Calculated properties

According to HSE06+D3(BJ), a 2D sheet of GaAuTe2 (Ibam, no. 72) (2-layer) has a CBM effective mass of 0.19 m_e.
According to r²SCAN-L, substitutional Ge on the Rh site in L10 RhV (1 out of 16) has a density of states within about 0.4 eV of the Fermi energy of 1.022 states/eV per atom.
At the HSE06 level, Zr3HfTi2Ge2P (Amm2) (remark: doubtful: it includes the strain energy of another functional's geometry) shows a ΔE_mix vs. P-62m Zr3Ti3Ge2P and P-62m Zr3Hf3Ge2P of 10.30 meV per atom.
At the HSE06 level, the (110) surface of CaRu2Ga3 (Cmcm) (12.1 Å film) shows a density of states within about 0.2 eV of the Fermi energy of 0.405 states/eV per atom.
According to LDA, substitutional W on the Ti site in tetragonal strontium titanate (I4/mcm, no. 140) (1 out of 8) (remark: doubtful: it includes the strain energy of another functional's geometry) has an energy of substitution of 3.38 eV.
According to r²SCAN+D3(BJ)-ATM, the (010) surface of TiAg2Cu3Al4 (Cm) (6.2 Å film) has a theoretical band gap of 0.00 eV.
At the PET-OMAD-S (machine-learned potential) level, Si substituting for Pd in delta-Pd2Al3 (P-3m1) (1 in 18) shows an energy of substitution of 2.46 eV.
According to PBEsol, the (110) facet of SnAu4Y (P4/mmm, no. 123) (d_slab = 10.3 Å) has a work function Φ of 4.09 eV.
At the r²SCAN-L level, ZrSeTe (P21/m, no. 11) shows a density of states within about 0.2 eV of the Fermi energy of 0.093 states/eV per atom.
According to CHGNet 0.3.0 (machine-learned potential), Al (aluminum) (P4132, no. 213) has an average volume per atom of 17.3 A^3/atom. Measurements on Al (Fm-3m) find a volume of 16.60 Å³/atom (diffraction).
At the r2SCAN level, substitutional Cd on the Mg site in layered hexagonal MoMgN2 (1 out of 8) (remark: doubtful) shows an energy of substitution of 4.24 eV.
According to HSE06, neutral H at an interstitial site in MgCaSr14 (P4/mmm, no. 123) (32-atom simulation cell, with respect to the elemental phases) (remark: doubtful: it includes the strain energy of another functional's geometry) has a ΔE_f of -0.76 eV.
According to SCAN, MgBeSi2As2P2 (C2) has a ΔH_f of -0.36 eV/atom.
According to PBEsol, Ir3Ge (I4/mcm, no. 140) has an average volume per atom of 14.1 A^3/atom.
At the HSE06 level, a neutral Ba vacancy defect (12-fold site) in Rh2Ba3O7 (I4/mmm, no. 139) (24 atoms/cell) shows a density of states within about 0.4 eV of the Fermi energy of 0.110 states/eV per atom, a degree of spin polarisation around E_F of -82.33 %, a M_tot per cell of 6.008 Bohr magnetons and a maximum local spin moment of 0.747 Bohr magnetons.
According to GAM, substitutional P on the S site (4-fold site) in Pd3S8 (R-3, no. 148) (1 out of 24) has a density of states within about 0.4 eV of the Fermi energy of 0.485 states/eV per atom.
According to HSE06, Al substituting for Ge (next to 2 S and 4 Se) in a sheet of Sn2Ge2S3Se5 (1 in 4) (remark: doubtful) has a work function Φ of 6.67 eV.
At the SCAN+rVV10 level, PdTi (P4/mmm, no. 123) shows a theoretical band gap of 0.00 eV.
At the r²SCAN+rVV10 level, Y2STe2 (R3m) shows a theoretical band gap of 1.62 eV.
At the SCAN+rVV10 level, Mo2TiZr2HfO12 (P1, no. 1) (remark: doubtful: it includes the strain energy of another functional's geometry) shows a ΔE_mix vs. Cm ZrTiMoO6 and Cm HfZrMoO6 of -1.193 meV per atom.
At the HSE06 level, a film with its surfaces parallel to the (001) planes of MnZrGe (ca. 14 Å thick, in the ordered crystal's own setting) shows a net magnetization of 0.92 μB per atom.
At the LDA level, Al4Ga12AsN13P2 (P3m1, no. 156) (long dopant–dopant distance) shows a density of states within about 0.4 eV of the Fermi energy of 0.041 states/eV per atom.
At the PBEsol level, Sn substituting for P (next to 1 Al and 3 In) in In3AlP2Sb2 (Pm) (1 in 8) shows a density of states within about 0.4 eV of the Fermi energy of 0.163 states/eV per atom.
According to PBEsol, the (001) facet of CoNbGe (Pnma, no. 62) (d_slab = 10.6 Å) has a density of states within about 0.2 eV of the Fermi energy of 0.981 states/eV per atom.